crystal & symmetry & theory & remark & average volume per atom [Å³/atom] & measured \\
\hline
BaCoO2 & Cmcm & MACE-MPA-0 (machine-learned potential) & doubtful: it relaxed to a cell whose proportions differ from the given one's by over 8% & 17.4 & BaCoO2 (P3121): volume 16.62 Å³/atom (diffraction) \\
TiRuPtAl & P4mm, #99 & r²SCAN & - & 14.5 & - \\